Simulation summary

r²SCAN-L gives Sr2LiNSe [P4/mmm] a V/N of 21.5 Å^3/atom.

HSE06 hybrid DFT gives PtBa [R-3m] (remark: doubtful) a wavenumber of the lowest-lying optical phonon at the Brillouin zone centre (negative if imaginary) of 55.56 cm^-1.

SCAN gives Ag2B [P63/mmc] a calculated VBM–CBM gap of 0.00 eV.

r2SCAN meta-GGA predicts that Sn2CaBaTe4 [P2/m] has an average of the 6 shortest interatomic distances from the Ca site of 3.280 Å.

HSE06 hybrid DFT predicts that CuLa2Ca [R-3m] has a DOS near E_F (about ±0.2 eV) of 1.158 states/eV per atom and an average electron speed at the Fermi level of 2.071 10⁵ m/s.

HSE06 hybrid DFT gives KBrF6 [R-3] a calculated E_g^dir of 5.167 eV.

HISS+SOC predicts that SnCd2Se2S2 [Fmm2] has a calculated VBM–CBM gap of 2.58 eV.

DFT (PBEsol) gives Cd3Zn2STe4 [R3m] (remark: doubtful) a lattice thermal conductivity in the c direction at 300 K of 2.720 W/m·K.

HSE06 hybrid DFT gives NiAs-type NbS [P63/mmc] (+3% biaxial strain in the (10-10) plane) a wavenumber of the lowest-lying optical phonon at the Brillouin zone centre (negative if imaginary) of 122.7 cm^-1.

r2SCAN meta-GGA gives Sc2Ag3 [I4/mmm] (at 7.5 GPa) a V/N of 17.9 Å^3/atom.

HSE06 hybrid DFT predicts that Al5N4P [Imm2] has a V/N of 11.9 Å^3/atom.

DFT (PBEsol) predicts that AlAuLa [Imm2] (keeping the LaZnAl lattice) has an electron-phonon coupling constant λ of 0.359 and an electronic MFP λ_e (T = 300 K) of 5.252 nm.

r2SCAN meta-GGA predicts that La2CaSe3 [P-3m1] has a phonon-limited basal-plane resistivity at 300 K of 35.28 μΩ cm, a c-axis resistivity due to electron-phonon scattering at 300 K of 173.0 μΩ cm, an electron-phonon coupling constant λ of 0.342 and an electronic MFP λ_e (T = 300 K) of 5.771 nm.

r2SCAN meta-GGA predicts that EuLaZn3In [P3m1] has a ΔE_f of -0.42 eV per atom.

r2SCAN meta-GGA gives NiGe2 [I4/mcm] a V/N of 14.3 Å^3/atom.

TPSS gives PbO [Imm2] (-0.8% (001) biaxial strain) a V/N of 19.5 Å^3/atom. In the lab, unstrained PbO (P4/nmm) shows a volume of 19.64 Å³/atom (diffraction).

SevenNet-0 (machine-learned potential) gives Ni2PdTaGe2 [P4mm] an arithmetic mean of the Voigt and Reuss shear moduli of 14.32 GPa, a modulus of elasticity (Hill average) of 41.89 GPa, an elastic stiffness c11 of 196.3 GPa, an elastic stiffness c12 of 172.6 GPa, an elastic stiffness c13 of 173.0 GPa and an elastic stiffness c33 of 248.0 GPa.

r2SCAN meta-GGA gives CdMgC2N4 [R-3m] (superlattice with 1/1 periodicity) (remark: doubtful: two programs disagree under PBEsol) a lattice thermal conductivity in the c direction at 300 K of 6.965 W/m·K.

r2SCAN meta-GGA predicts that MgCa5Te6 [P31m] has a ΔE_f of -1.63 eV per atom.

vdW-DF gives Sr2Ca4GeO8 [I4/mmm] (remark: doubtful: it includes the strain energy of another functional's geometry) a Ca6GeO8–Sr6GeO8 mixing energy (Fm-3m endmembers as reference) of 34.06 meV/atom.

DFT (PBEsol) gives BaHOI [P63mc] a static relative permittivity of 7.7.

HSE06 hybrid DFT gives HfTaIn4 [P4/mmm] a V/N of 22.3 Å^3/atom.

DFT-LDA gives Al3InP2Sb2 [Cm] (sheared by +2.25% between the [010] and [001] axes) (remark: without LO-TO splitting) a top zone-centre optical mode of 394 cm^-1.

PET-MAD-S 1.6 (machine-learned potential) predicts that SrAuP [P-6m2] has a ΔE_f of -1.05 eV per atom.

DFT (PBEsol) predicts that ZrHfCo2Mn2Si4 [C222] has a ΔE_f of -0.70 eV per atom.

PBEsol+DMFT gives orthorhombic CuGeO3 [Pmma] (-1% (001) biaxial strain) (remark: not the ground state) a calculated VBM–CBM gap of 3.48 eV. Experiment gives unstrained CuGeO3 (Pmma) an optical gap of 3.5 eV (roughly, at an unstated temperature, from the absorption edge).

HSE06 hybrid DFT gives In2AlPd9 [Immm] (+0.8% (001) biaxial strain) a DOS near E_F (about ±0.4 eV) of 0.282 states/eV per atom, a strain-induced change in total energy of 1.108 meV/atom and an average in-plane normal stress (+ tensile, − compressive) of 1.307 GPa.

OFR2 gives LuGa4N5 [I4/m] an electron band mass of 0.25 m_e.

DFT (PBEsol) predicts that Nb2CSb [R-3m] has a V/N of 15.7 Å^3/atom.

r²SCAN+SOC gives AlIn4N2As3 [R3m] (keeping the Ga4AlN2As3 lattice) a DOS near E_F (about ±0.2 eV) of 0.092 states/eV per atom.

HISS predicts that Sc2Co4BCSi2 [Amm2] has a DOS near E_F (about ±0.4 eV) of 0.213 states/eV per atom, an arithmetic mean of the Voigt and Reuss shear moduli of 150.2 GPa, a modulus of elasticity (Hill average) of 366.9 GPa, a frequency of the highest optical mode at Γ in the computed cell of 564.0 cm^-1, a Poisson's ratio (Hill) of 0.222 and a polycrystalline longitudinal elastic wave velocity v_l of 8.306 km s⁻¹.

r²SCAN+rVV10 gives Ge3InGaTe6 [R3m] a ΔE_f of -0.17 eV per atom.